Sm3Rh2 (R-3): calculated and measured properties

Volume
- calculated, r²SCAN: 24.41 Å³/atom
- calculated, GGA-PBE: 24.81 Å³/atom
- lab: 24.08 Å³/atom (diffraction)